At the MACE-MPA-0 (machine-learned potential) level, Ge5SnSiC5 (Pm) ([010] axis strained uniaxially by -1%) shows a volume of 14.5 Å³ per atom. At the PBE level, SnHfSi2O8 (I-4m2) (biaxial ε_∥ = -3.6%, (001) plane) shows a volume of 10.5 Å³ per atom. According to r2SCAN, Ga4PBi2Sb (I-42m) (pressure: 1 GPa) has a volume of 27.4 Å³ per atom. According to PBE, C15 Ni2La (biaxial ε_∥ = -1.5%, (001) plane) has a volume of 16.5 Å³ per atom. In experiments on unstrained Ni2La (Fd-3m), the volume is 15.86 Å³/atom (diffraction). According to SevenNet-l3i5 (machine-learned potential), SnRu2PbO6 (P4/mmm) (pressure: 2 GPa) has a volume of 12.5 Å³ per atom. At the GFN1-xTB (tight binding) level, ordered Si0.5Ge0.2Sn0.3 (Cm) (biaxial ε_∥ = +1%, (001) plane) shows a volume of 25.4 Å³ per atom. According to PBE, cubic perovskite NiKF3 has a volume of 13.2 Å³ per atom. At the GFN1-xTB (tight binding) level, rhombohedral MoS2 (pressure: 6 GPa) shows a volume of 16.3 Å³ per atom. In experiments on MoS2 (R3m) at ambient pressure, the volume is 17.73 Å³/atom (diffraction). According to PET-MAD-S 1.6 (machine-learned potential), ordered Ga0.5Al0.5Sb (Cm) has a volume of 29.2 Å³ per atom. According to MACE-MPA-0 (machine-learned potential), GeZr3O8 (I4/mmm) has a volume of 11.0 Å³ per atom. Experiment gives GeZr3O8 (I-42m) a volume of 10.91 Å³/atom (diffraction). At the rev-vdW-DF2 level, BiSn2KF2 (P-6m2) (pressure: 2 GPa) shows a volume of 22.1 Å³ per atom. According to PBE+D3(BJ), CdGeO2Br2 (Pmm2) (pressure: 3 GPa) has a volume of 17.8 Å³ per atom. At the LDA level, NiPtTi2Si4 (Pm) shows a volume of 14.2 Å³ per atom. At the PBE+D3(BJ) level, ScBi2SbTe6 (R3m) shows a volume of 31.9 Å³ per atom. According to MACE-MPA-0 (machine-learned potential), VHfO4 (Cmmm) has a volume of 11.6 Å³ per atom. At the PBE level, bcc Pt shows a volume of 15.8 Å³ per atom. Measurements on Pt (Fm-3m) find a volume of 15.08 Å³/atom (diffraction).